With PBEsol, we obtain for NbMnPt$_{4}$Al$_{2}$ (space group P4/mmm, tetragonal) (at the lattice parameters of CrMnPt$_{4}$Al$_{2}$) (remark: doubtful: the average over energy may be far from the value at the Fermi level itself, and can even change the other way) a DOS within ~0.4 eV of E$_{F}$ of 0.834 states/eV per atom.
With r2SCAN+SOC, we obtain for LaPdSb (space group P6$_{3}$/mmc, hexagonal) a DOS within ~0.4 eV of E$_{F}$ of 0.382 states/eV per atom.
Calculations on Ru$_{6}$Cd$_{5}$P (space group Immm, orthorhombic) (at 10 GPa) with PBEsol+DMFT yield a largest paramagnetic-state d-shell local moment at long times of 0.398 μB, a largest instantaneous d-shell magnetic moment of 1.551 μB and a quasiparticle mass enhancement 1/Z of 1.359.
Calculations on PdNb$_{2}$Se$_{6}$ (space group C2/m, monoclinic) (-1.5% biaxial strain parallel to (100), zero out-of-plane strain) with rVV10 yield a theoretical band gap of 0.00 eV.
With SevenNet-l3i5 (machine-learned potential), we obtain for AgCu2ZrSe4 (space group I-42m) a bulk modulus B of 52 GPa.
Calculations on Nb$_{3}$WS$_{6}$ (space group R3, rhombohedral) with PET-OMAD-S (machine-learned potential) yield a c$_{44}$ of 123.8 GPa, a Poisson's ratio (Hill) of 0.259, a polycrystalline P-wave velocity of 6.130 km/s, a v$_{t}$ (polycrystal) of 3.494 km/s and an elastic-constant Debye temperature T$_{D}$ of 448.4 K.
Calculations on LiC$_{2}$Se$_{2}$ (space group C2/m, monoclinic) with PBEsol yield a heat of formation of 0.14 eV per atom.
With PET-MAD-S 1.6 (machine-learned potential), we obtain for Pt$_{2}$Zn$_{4}$GaSi (space group P$\bar{6}$, hexagonal) a bulk modulus B of 125 GPa.
Calculations on AgCu$_{2}$AsSO$_{3}$ (space group Cm, monoclinic) with MACE-MPA-0 (machine-learned potential) yield a bulk modulus B of 69 GPa.
With rev-vdW-DF2, we obtain for Ge3SeTe2 (space group P3m1) (remark: without LO-TO splitting) a highest Γ-point phonon frequency of 182 1/cm.
Calculations on Sr2AuAsO6 (space group C2/m) (+0.75% biaxial strain in the (010) plane) with PBEsol yield a theoretical minimum direct band gap of 1.668 eV.
With r2SCAN, we obtain for PtAgCuAl (space group Pmmm, orthorhombic) ((001) plane strained biaxially by +0.8%) an a-axis length of 3.582 Å, a cell parameter along the b axis of 3.930 Å, a c-axis length of 4.119 Å, a calculated density of 11.27 g/cm³, a mean NN distance of 2.659 Å and a shortest bond length from Ag to its first coordination sphere of 2.659 Å.
With PBEsol, we obtain for tungsten tetraboride (WB$_{4}$) (space group Immm, orthorhombic) a DOS within ~0.2 eV of E$_{F}$ of 0.083 states/eV per atom.
Calculations on HgZn$_{5}$Te$_{6}$ (space group P3m1, trigonal) with GLLB-SC yield an orientationally averaged effective hole mass (harmonic average) of 0.234 m₀.
With HSE06, we obtain for MnPdPtO$_{6}$ (space group P$\bar{3}$1c, trigonal) a maximum local spin moment of 3.052 μB.
Calculations on Ta$_{6}$Al$_{7}$ (space group R$\bar{3}$m, rhombohedral) (uniaxial strain ∥ [11$\bar{2}$0]: -2%) with EAM (force field) yield a volume per atom of 17.4 Å^3/atom.
Calculations on Cu3Ga2Sb (space group P4/mmm) with AM05 yield a DOS within ~0.2 eV of E$_{F}$ of 0.400 states/eV per atom.
With HSE06+D3(BJ), we obtain for MoTaS$_{4}$ (space group Pmmn, orthorhombic) a volume per atom of 17.5 Å^3/atom.
Calculations on a free-standing 2D crystal of ordered GeSe$_{0.5}$Te$_{0.5}$ with HSE06 yield a theoretical minimum direct band gap of 1.051 eV.
Calculations on Cu$_{2}$CdPbS$_{3}$Te (space group Cm, monoclinic) with PBEsol yield an elastic-constant Debye temperature T$_{D}$ of 204.7 K.
Calculations on WIr (space group Cmmm, orthorhombic) with MACE-MPA-0 (machine-learned potential) yield a volume per atom of 15.3 Å^3/atom. As measured, WIr (Pmma) has a volume of 14.78 Å³/atom (diffraction).
Calculations on BiSbOTe$_{2}$ (space group Cmc2$_{1}$, orthorhombic) with HSE06 yield a theoretical band gap of 0.59 eV.
With PET-OMat-S (machine-learned potential), we obtain for ScPtNiGa (space group P63mc) a volume per atom of 16.1 Å^3/atom.
Calculations on CuHg$_{2}$InS$_{4}$ (space group Cm, monoclinic) with PET-MAD-S 1.6 (machine-learned potential) yield a heat of formation of -0.42 eV per atom.
Calculations on FeB-type manganese monoboride (↑↑↓↓ spin order) with LDA (remark: doubtful: it includes the strain energy of another functional's geometry) yield an E − E(FM start) of 38.53 meV per Mn atom.
With HSE06, we obtain for Cs$_{2}$PbBr$_{4}$ (space group C2/m, monoclinic) (at the lattice parameters of Rb$_{2}$PbBr$_{4}$) a mean NN distance of 3.145 Å and an average distance from the Cs site to its 7 nearest neighbors of 3.611 Å.
With r2SCAN, we obtain for Y$_{4}$C$_{3}$ (space group I$\bar{4}$3d, cubic) a theoretical band gap of 0.80 eV.
With PBEsol, we obtain for SrB$_{2}$S$_{4}$ (space group I4/m, tetragonal) a min. optical phonon freq. at Γ (imag. as negative) of -85.13 1/cm.
With PBEsol, we obtain for CsReF$_{6}$ (space group R$\bar{3}$m, rhombohedral) a theoretical band gap of 0.00 eV.
Calculations on NiZnC$_{4}$N$_{4}$ (space group P4$_{2}$/mcm, tetragonal) (at 9 GPa) with r2SCAN yield a volume per atom of 13.6 Å^3/atom.
Calculations on Pb$_{4}$Cd$_{4}$S$_{7}$Se (space group P3m1, trigonal) with r2SCANh yield a theoretical band gap of 1.66 eV.
With r2SCAN, we obtain for SrLaCu$_{2}$Ge$_{12}$ (space group I4/mmm, tetragonal) ((100) plane strained biaxially by -1%) a volume per atom of 20.4 Å^3/atom.